Calculated properties

compound	symmetry	functional	average volume per atom [Å^3/atom]	lab value
ordered Al0.75In0.25Sb	P-43m, no. 215	DFT (PBEsol)	31	-
SnGeBi2Sb2S8	R3m, no. 160	rVV10	25	-
Ca3GeS	Pm-3m, no. 221	DFT (PBE)	29	-
Mg5ZnCdSe7	Imm2	PET-OMat-S (machine-learned potential)	21	-
TaRu2Al	P4/mmm, no. 123	PET-OMAD-S (machine-learned potential)	14	-
PbSiGe2	P-4m2, no. 115	DFT (PBE)	27	-
half-Heusler ScPtSb	F-43m	DFT (PBEsol)	21	-
ordered FeSe0.5Te0.5	P-6m2, no. 187	DFT (PBE)	18	-
ZrVSi2	Pmn21	PET-OMat-S (machine-learned potential)	15	-
CoCu	P-6m2	DFT (PBEsol)	11	-
InAlGaSbAs2	C2, no. 5	PET-OMAD-S+D3(BJ) (machine-learned potential)	26	-
SnO2	P3121	DFT (PBEsol)	16	SnO2 (P42/mnm): volume 11.91 Å³/atom (diffraction)
Ge4SSeTe2	P21/m, no. 11	DFT (LDA)	23	-
diamond cubic Si	Fd-3m	PET-OMat-S (machine-learned potential)	20	volume 20.02 Å³/atom (300 K, diffraction)
Na2SeO4	Fddd, no. 70	MACE-MPA-0 (machine-learned potential)	15	volume 13.94 Å³/atom (diffraction)
Cs4BiNbBr4Cl8	C2/m, no. 12	DFT (PBE)	39	-
ordered Zr0.5Ti0.5Si	Pmc21, no. 26	DFT (PBE)	16	-
3R-GaSe	-	PET-OMAD-S+D3(BJ) (machine-learned potential)	23	GaSe (P63/mmc): volume 24.24 Å³/atom (diffraction)
AlBNAs	P-6m2, no. 187	PBE+D3(BJ)	15	-
SiC	R-3m, no. 166	DFT (PBE)	11	SiC (R3m): volume 10.33 Å³/atom (diffraction)
Co3RuSi8	Pm-3m, no. 221	MACE-MPA-0 (machine-learned potential)	13	-
Hg3Zn2SeTe4	R3m	Stillinger-Weber (force field)	30	-
Ga3Al2P2As3	R3m, no. 160	SevenNet-l3i5 (machine-learned potential)	22	-
In2SeS	P63mc	PET-OMat-S+D3(BJ) (machine-learned potential)	28	-